Simulation summary

compound  symmetry  case  expt.  method  mean atomic volume [Å^3/atom]
trigonal WMoSTe3  #156  biaxially strained by -2% in the (0001) plane  -  rev-vdW-DF2  22.6
orthorhombic HfTiO4  #31  pressure: 6 GPa  -  PET-MAD-S 1.6 (machine-learned potential)  11.2
orthorhombic CaCoSO  #63  -  -  PBE  15.5
body-centered cubic Al  -  -  Al (Fm-3m): volume = 16.60 Å³/atom (diffraction)  EAM (force field)  18.1